{"compound": "trigonal ScMo4Cr2O17", "space_group": "P-3m1, trigonal", "method": "PBE+U", "a-axis length [Å]": 5.645, "lattice constant c [Å]": 12.19}
{"compound": "monoclinic Cd2AsPTe6", "space_group": "Cm, monoclinic", "method": "PBE+D3(BJ)", "a-axis length [Å]": 7.016, "lattice constant b [Å]": 12.15, "lattice constant c [Å]": 7.507, "theoretical density [g/cc]": 5.968, "avg. NN distance r_NN [Å]": 2.595, "lattice angle β of the conventional cell [°]": 107.6}
{"compound": "rhombohedral LiBiO3", "space_group": "R-3c, rhombohedral", "system": "(0001) biaxial strain, ε = +2%", "method": "DFT-PBE", "a-axis length [Å]": 5.561, "lattice constant c [Å]": 14.21, "theoretical density [g/cc]": 6.911, "avg. NN distance r_NN [Å]": 2.011, "minimum distance from Bi to its nearest neighbors [Å]": 2.151, "longest Bi bond length in the first coordination shell [Å]": 2.151}
{"compound": "orthorhombic AgLiS", "space_group": "Cmcm, orthorhombic", "system": "(010) biaxial strain, ε = -2%", "method": "DFT (LDA)", "a-axis length [Å]": 4.416, "lattice constant b [Å]": 6.496, "lattice constant c [Å]": 6.966, "theoretical density [g/cc]": 4.881, "avg. NN distance r_NN [Å]": 2.366, "minimum distance from Li to its nearest neighbors [Å]": 2.364}
{"compound": "monoclinic LuV4Co3O12", "space_group": "C2/m, monoclinic", "method": "PBE+U", "a-axis length [Å]": 10.54, "lattice constant b [Å]": 7.442, "lattice constant c [Å]": 7.458, "lattice angle β of the conventional cell [°]": 134.9}
{"compound": "rhombohedral YAlO3", "space_group": "R32, rhombohedral", "system": "at 4 GPa", "method": "DFT-PBEsol", "a-axis length [Å]": 5.308, "lattice constant c [Å]": 13.61, "theoretical density [g/cc]": 4.916, "avg. NN distance r_NN [Å]": 1.992, "minimum distance from Y to its nearest neighbors [Å]": 2.119, "longest Y bond length in the first coordination shell [Å]": 2.369, "experiment": "YAlO3 (orthorhombic perovskite, Pnma) at ambient pressure: density = 5.35 g/cm³"}
{"compound": "orthorhombic NbWMo2S8", "space_group": "Pmm2, orthorhombic", "system": "under uniaxial strain of -1% in the [100] direction", "method": "PBE+D3(BJ)", "a-axis length [Å]": 3.157, "lattice constant b [Å]": 11.96, "lattice constant c [Å]": 5.543, "theoretical density [g/cc]": 5.754, "avg. NN distance r_NN [Å]": 2.406, "minimum distance from Nb to its nearest neighbors [Å]": 2.431}
{"compound": "hcp Ni", "space_group": "P63/mmc", "system": "+1.5% biaxial strain in the (0001) plane", "method": "DFT-PBEsol", "a-axis length [Å]": 2.483, "lattice constant c [Å]": 3.968, "theoretical density [g/cc]": 9.196, "avg. NN distance r_NN [Å]": 2.448, "minimum distance from Ni to its nearest neighbors [Å]": 2.448, "longest Ni bond length in the first coordination shell [Å]": 2.483, "experiment": "unstrained Ni (Fm-3m): density = 8.9 g/cm³ (fibre); unstrained Ni (hexagonal, P63/mmc): a = 2.5, c = 4.09 Å (condensed from nickel vapour)"}
{"compound": "hexagonal Ta5P6", "space_group": "P63/mcm, hexagonal", "method": "DFT-PBEsol", "a-axis length [Å]": 5.976, "lattice constant c [Å]": 11.61, "theoretical density [g/cc]": 10.09, "avg. NN distance r_NN [Å]": 2.485, "minimum distance from Ta to its nearest neighbors [Å]": 2.483, "longest Ta bond length in the first coordination shell [Å]": 2.576}
{"compound": "PdS2", "system": "freestanding sheet", "method": "DFT-r2SCAN", "a-axis length [Å]": 5.428, "lattice constant b [Å]": 5.538, "avg. NN distance r_NN [Å]": 2.166, "vertical distance between the top and bottom atoms [Å]": 1.275}
{"compound": "ScGa2BP4", "space_group": "Pm", "method": "DFT-PBE", "a-axis length [Å]": 6.346, "lattice constant b [Å]": 3.709, "lattice constant c [Å]": 6.653, "theoretical density [g/cc]": 3.384, "avg. NN distance r_NN [Å]": 2.210, "lattice angle β of the conventional cell [°]": 90.10}
{"compound": "rhombohedral Er4Ni3B6", "space_group": "R-3m, rhombohedral", "method": "DFT-PBE", "a-axis length [Å]": 5.281, "lattice constant c [Å]": 22.04}
{"compound": "Ga4TeSeS2", "space_group": "P3m1", "method": "PBE+D3(BJ)", "a-axis length [Å]": 3.775, "lattice constant c [Å]": 15.83, "theoretical density [g/cc]": 4.672, "avg. NN distance r_NN [Å]": 2.450, "minimum distance from Se to its nearest neighbors [Å]": 2.483, "longest Se bond length in the first coordination shell [Å]": 2.483}
{"compound": "paraelectric LiNbO3", "system": "under uniaxial strain of +1% in the [1-100] direction", "method": "DFT-PBEsol", "a-axis length [Å]": 5.220, "lattice constant c [Å]": 13.60, "theoretical density [g/cc]": 4.618, "avg. NN distance r_NN [Å]": 1.978, "minimum distance from Nb to its nearest neighbors [Å]": 1.977, "longest Nb bond length in the first coordination shell [Å]": 1.983, "experiment": "unstrained LiNbO3 (R-3c): a = 5.138, c = 13.499 Å (diffraction); unstrained LiNbO3 (R3c): density = 4.64 g/cm³ (298 K)"}
{"compound": "Ge5SiP6", "space_group": "Cm", "system": "+1.2% uniaxial strain along [100]", "method": "PBE+D3(BJ)", "a-axis length [Å]": 14.64, "lattice constant b [Å]": 3.647, "lattice constant c [Å]": 8.996, "theoretical density [g/cc]": 4.034, "avg. NN distance r_NN [Å]": 2.344, "minimum distance from Ge to its nearest neighbors [Å]": 2.358}
{"compound": "tetragonal Mg3ZnO4", "space_group": "P4/mmm, tetragonal", "system": "under uniaxial strain of -4.5% in the [001] direction", "method": "DFT (LDA)", "a-axis length [Å]": 2.998, "lattice constant c [Å]": 7.974, "theoretical density [g/cc]": 4.687, "avg. NN distance r_NN [Å]": 1.987, "minimum distance from Mg to its nearest neighbors [Å]": 1.978, "longest Mg bond length in the first coordination shell [Å]": 2.120}